Computed values

Within PET-OMAD-S (machine-learned potential), Si5Ge7P16 in P1 is found to have a volume per atom of 20.0 Å3/atom.
Within rev-vdW-DF2, stannous oxide in Cmc2$_{1}$ (2 GPa) is found to have a volume per atom of 16.8 Å3/atom. Experimentally, SnO (Cmc21) at ambient pressure has a volume of 19.88 Å³/atom (diffraction).
Within DFT-PBEsol, Ba$_{2}$CuWO$_{6}$ in I4/mmm is found to have a volume per atom of 13.2 Å3/atom. Measurements on Ba2CuWO6 (I4/m) find a volume of 13.37 Å³/atom (diffraction).
Within DFT-PBEsol, Ag3AsSe3 in R3c (+1.5% biaxial strain in the (0001) plane) is found to have a volume per atom of 22.4 Å3/atom. In the lab, unstrained Ag3AsSe3 (R3c) shows a volume of 23.06 Å³/atom (diffraction).
Within DFT-PBE, alpha-zirconium (remark: doubtful) is found to have a volume per atom of 23.3 Å3/atom. Experimentally, Zr (P63/mmc) has a volume of 23.28 Å³/atom (diffraction).
Within DFT-PBE, AuCuSn$_{2}$ in Pnnm ((100) in-plane biaxial strain of -1.5%) is found to have a volume per atom of 21.3 Å3/atom.
Within PET-OMat-S (machine-learned potential), RhCuAl$_{4}$ in P4/mmm (5 GPa) is found to have a volume per atom of 16.0 Å3/atom.
WNb$_{3}$C$_{2}$N$_{2}$ in Pm was studied in MACE-MPA-0 (machine-learned potential), where its volume per atom equals 11.0 Å3/atom.
Within DFT-PBE, Y2LuScO6 in R3 (R3 order with 100% unlike pairs) is found to have a volume per atom of 13.6 Å3/atom.
Cu$_{15}$Al$_{4}$ in P4/mmm ((001) in-plane biaxial strain of -2%) was studied in EAM (force field), where its volume per atom equals 12.2 Å3/atom.
Co$_{2}$PdPtNi$_{2}$ in P3m1 (-0.8% [0001] uniaxial strain) was studied in EAM (force field), where its volume per atom equals 12.3 Å3/atom.
CdZnSn2O6 in R3 (-1% biaxial strain in the (0001) plane) was studied in SevenNet-0 (machine-learned potential), where its volume per atom equals 12.6 Å3/atom.